Simulation summary

Formula & Symmetry & System & Functional & Result & measured \\
\hline
rhombohedral N2 Si1 Zn1 & R$\bar{3}$m, no. 166 & - & PET-OMat-S (machine-learned potential) & modulus of rigidity (Hill average) 78.02 GPa; Young's modulus E in the Hill approximation 209.4 GPa; second-order elastic constant C$_{11}$ 484.2 GPa; second-order elastic constant C$_{12}$ 140.0 GPa; second-order elastic constant C$_{13}$ 97.87 GPa; second-order elastic constant C$_{33}$ 371.0 GPa & - \\
monoclinic ordered AlP$_{0.125}$As$_{0.875}$ & Pm, no. 6 & - & GGA-PBE & average distance from the Al site to its 4 nearest neighbors 2.470 Å & - \\
ordered Hf$_{0.5}$Zr$_{0.5}$NbSe$_4$ & - & two-dimensional structure & LDA & work function Φ 5.26 eV & - \\
tetragonal O2 Sn1 Zn1 & P4mm, no. 99 & - & optB88-vdW & electron band mass 0.54 mₑ & - \\
WVO4 & Cmmm & - & GGA-PBE & formation energy from the elements -2.15 eV/atom & - \\
rhombohedral Al1 Ga2 Lu1 Se6 & R3, no. 146 & - & GGA-PBE & formation energy from the elements -0.80 eV/atom & - \\
monoclinic ordered Ta$_{0.5}$Nb$_{0.5}$Si$_{0.75}$Ge$_{0.25}$ & Pm, no. 6 & -0.75% (001) biaxial strain & GGA-PBEsol & volume 15.8 Å3/atom & - \\
trigonal Te2 Zr1 & P$\bar{3}$m1, no. 164 & at 3 GPa & PBE+D3(BJ) & calculated energy gap 0.00 eV & - \\
trigonal ordered Mg$_{0.25}$Cd$_{0.25}$Zn$_{0.5}$O & P3m1, no. 156 & - & GGA-PBEsol & lattice parameter along the a axis 3.308 Å; length of lattice vector c 21.65 Å; crystal density 5.367 g/cm^3; nearest-neighbor distance averaged over all atoms 1.989 Å & - \\
Sn1 Te2 & - & two-dimensional structure & GGA-PBE & nearest-neighbor distance averaged over all atoms 2.978 Å; thickness between the outermost atoms 3.569 Å; lattice parameter along the a axis 4.129 Å; average distance from the Te site to its 3 nearest neighbors 2.978 Å & - \\
tetragonal Nb1 O4 Sc1 & P$\bar{4}$m2, no. 115 & - & HSE & calculated energy gap 3.32 eV & Nb1 O4 Sc1 (monoclinic wolframite-type, P2/c): band gap = 4.8 eV (powder, UV-vis diffuse reflectance) \\
tetragonal Mn1 N1 Nb1 & I4$_1$md, no. 109 & +2% (001) biaxial strain & GGA-PBEsol & volume 11.5 Å3/atom & - \\